Simulation summary

Crystal  Space group  System  Functional  Computed E$_{gap}$ [eV]  experiment
CdAs  Pbca  -  DFT-HSE06  0.6  -
CsNbB$_{2}$O$_{6}$  Pmn2$_{1}$  -  HSE06+D3  4.9  -
RbYTe$_{2}$  P6$_{3}$/mmc  -  DFT-HSE06  2.0  -
Mg$_{16}$O$_{15}$(O$_{2}$)  Pmmm  no spin  DFT-r2SCAN  4.9  -
ordered In$_{0.75}$Ga$_{0.25}$Sb  P-43m  -  DFT-HSE06  0.4  -
Nb$_{4}$WSe$_{10}$  R3m  -  r2SCAN+rVV10  0.0  -
Pt$_{2}$Bi$_{5}$  C2/c  -  r2SCAN+rVV10  0.0  -
LiAgF2  R-3m  -  DFT-r2SCAN  2.2  -
CaSbS$_{2}$Br  Pnma  -  DFT-HSE06  2.4  -
1T-palladium diselenide  -  -  DFT-r2SCAN  0.0  PdSe2 (Pbca): band gap = 0.4 eV (powder, resistivity)
lithium tetracyanoborate  P-43m  -  DFT-PBEsol  6.3  -
BaAu$_{2}$Ga$_{2}$  Pnma  -  DFT-HSE06  0.0  -